Simulation summary

## SnGe2CSi8 (C2)
PET-OMAD-S (machine-learned potential) results
average volume per atom: 19.4 A^3/atom

## Ga4AlSb5 (Imm2)
PBE results
average volume per atom: 29.9 A^3/atom

## Pb₂AuCu₃Zr₃ (P-62m, no. 189)
SevenNet-l3i5 (machine-learned potential) results
average volume per atom: 19.2 A^3/atom

## AlGaSe₃ (R3c, no. 161)
PBE results
average volume per atom: 21.6 A^3/atom

## BiSnSbTe₄ (R3m, no. 160)
rev-vdW-DF2 results
average volume per atom: 33.4 A^3/atom

## SiGe₂N₄ (P2₁/m, no. 11)
PBE results
average volume per atom: 12.0 A^3/atom

## HfZr3 (P-6m2)
SevenNet-0 (machine-learned potential) results
average volume per atom: 23.2 A^3/atom

## cubic SnBaO₃
PBEsol results
average volume per atom: 14.1 A^3/atom
lab value: volume 13.87 Å³/atom (diffraction)

## VNa₃O₄ (I-42m, no. 121)
PBEsol results
average volume per atom: 14.9 A^3/atom

## Zr₂Ca₂SO₅ (Pmn2₁, no. 31)
PBE results
average volume per atom: 14.8 A^3/atom

## GaIn₃P₂Sb₂ (Fmm2, no. 42)
PET-MAD-S 1.6 (machine-learned potential) results
average volume per atom: 28.5 A^3/atom

## Pb (Im-3m, no. 229)
PBE results
average volume per atom: 31.8 A^3/atom
lab value: Pb (Fm-3m): volume 30.32 Å³/atom (diffraction)

## Zn₂TeS (P-4m2, no. 115)
PBEsol results
average volume per atom: 23.2 A^3/atom

## NiFeB₂ (Amm2, no. 38)
CHGNet 0.3.0 (machine-learned potential) results
average volume per atom: 8.0 A^3/atom

## YSc2Al2N5 (C2/m)
PBEsol results
average volume per atom: 10.8 A^3/atom

## TaNbW2Se3S5 (Pm)
PBE+D3(BJ) results
average volume per atom: 19.0 A^3/atom